Computed values

Q: What does evGW0@PBEsol give for Ba2CuAgCd2S5 [Cm] (+0.75% biaxial strain in the (001) plane)?
A: The calculated E_gap is 1.74 eV.

Task: estimate the HSE06 result for Pb2SnS2Te [P-3m1, No. 164] ([0001] axis strained uniaxially by +1.2%).
Answer: calculated minimum direct energy gap 0.588 eV, total energy per atom referenced to zero strain 0.625 meV per atom and uniaxial stress (tension positive) 0.617 GPa

Task: estimate the PBEsol result for Sr3Ag2PdZn3Ga3 [Cm, No. 8] (remark: doubtful: it relaxed to a cell whose proportions differ from the given one's by over 8%).
Answer: cell volume per atom 22.9 Å³ per atom

Task: estimate the HISS result for In6P5As [C222].
Answer: calculated minimum direct energy gap 1.539 eV

Task: estimate the mTASK result for La2PbSnO6 [R-3, No. 148].
Answer: electron band mass 0.91 mₑ

Q: What does r²SCAN give for Cs2PbBrCl2I [Imm2]?
A: The electron band mass is 0.28 mₑ.

Task: estimate the r²SCAN result for BeZn5SSe5 [Pm, No. 6] (at 0.5 GPa).
Answer: unit-cell parameter a 6.762 angstrom, b lattice parameter 3.908 angstrom, c-axis length 9.581 angstrom, crystallographic density Dx 5.004 g/cc, avg. NN distance rNN 2.342 angstrom and minimum first-shell distance around Be 2.160 angstrom

Task: estimate the r²SCAN result for Ti3CoRh2 [P4/mmm, No. 123] (remark: doubtful; without LO-TO splitting).
Answer: highest-frequency Γ mode without LO–TO splitting 290 cm^-1

Task: estimate the HSE06 result for RhCu4 [I4/mmm, No. 139].
Answer: average DOS within approximately ±0.2 eV of the Fermi level 0.467 states/eV per atom

Q: What does LDA give for ZrSn3S4Se4 [P3m1, No. 156] (remark: doubtful)?
A: The hole effective mass (harmonic mean over directions) is 0.563 mₑ.

Q: What does PBEsol give for V2Al [Cmcm, No. 63]?
A: The lowest optical phonon frequency at Γ (imaginary shown as negative) is 159.6 cm^-1, the e-ph coupling constant is 0.424 and the electron mean free path at 300 K is 2.697 nm.

Task: estimate the PET-OMAD-S (machine-learned potential) result for SrMgS2 [P4/mmm, No. 123].
Answer: lowest optical phonon frequency at Γ (imaginary shown as negative) -81.06 cm^-1

Q: What does optB88-vdW give for Cs2ZnF5 [P4/mmm, No. 123]?
A: The formation energy per atom is -2.59 eV/atom.

Q: What does r²SCAN give for Cd2SnPbAs4 [I-42m, No. 121] (remark: without LO-TO splitting)?
A: The highest-frequency Γ mode without LO–TO splitting is 219 cm^-1.

Q: What does MS-B86bl give for Cu2ZnI4 [P-42m, No. 111]?
A: The hole effective mass (harmonic mean over directions) is 0.683 mₑ.

Task: estimate the PBEsol result for Nb6RuAlC4 [P-6m2].
Answer: formation energy per atom -0.55 eV/atom

Task: estimate the PBEsol result for Na2LiAc3Sb3H3 [R32, No. 155].
Answer: cell volume per atom 21.9 Å³ per atom

Q: What does r²SCAN give for Hf2TaCN2 [I4mm, No. 107]?
A: The (ρλ)_c is 26.93 10⁻¹⁶ Ω m².

Q: What does WC give for CaLaAl2Si2 [P-3m1]?
A: The formation energy per atom is -0.52 eV/atom.

Q: What does r²SCAN give for V4S3O3 [C2]?
A: The formation energy per atom is -1.75 eV/atom.

Q: What does LDA give for CaWO4 [I4_1/a, No. 88] ((001) biaxial strain, ε = +0.75%)?
A: The calculated minimum direct energy gap is 3.931 eV.

Q: What does AM05 give for Pd4Cu [I4/mmm]?
A: The cell volume per atom is 13.8 Å³ per atom.

Q: What does r²SCAN give for PdNiO2 [R-3m, No. 166] ((0001) biaxial strain, ε = +0.5%)?
A: The cell volume per atom is 10.6 Å³ per atom.

Q: What does HSE06 give for AuAgCl6 [R-3] (-1.5% biaxial strain in the (0001) plane, other dimensions held)?
A: The calculated minimum direct energy gap is 1.576 eV.

Task: estimate the r²SCAN+SOC result for δ-NbNi3 ((010) biaxial strain, ε = +1.6%).
Answer: cell volume per atom 12.3 Å³ per atom
In the lab, unstrained NbNi3 (Pmmn) shows a volume of 12.44 Å³/atom (diffraction).

Q: What does PBEsol give for Zn6SeTe5 [Pmm2, No. 25]?
A: The calculated E_gap is 1.03 eV.

Task: estimate the WC result for MgGa2SiO6 [I4/m, No. 87] (remark: doubtful: it includes the strain energy of another functional's geometry).
Answer: formation energy per atom -1.96 eV/atom

Q: What does PBEsol give for MgHfZn2 [Fm-3m] (on the lattice of MgTiZn2)?
A: The calculated E_gap is 0.00 eV.

Task: estimate the r²SCAN result for In6GaP3As4 [R3m, No. 160].
Answer: calculated E_gap 0.33 eV

Q: What does PBEsol give for Ti3RuZn2 [P4/mmm]?
A: The average DOS within approximately ±0.4 eV of the Fermi level is 0.619 states/eV per atom.

Q: What does r²SCAN give for ordered Sr1.75Ca0.25N [R3m, No. 160] (remark: without LO-TO splitting)?
A: The highest-frequency Γ mode without LO–TO splitting is 423 cm^-1.

Task: estimate the BEEF-vdW result for rock-salt GaTe.
Answer: cell volume per atom 26.9 Å³ per atom
In the lab, GaTe (C2/m) shows a volume of 29.94 Å³/atom (diffraction).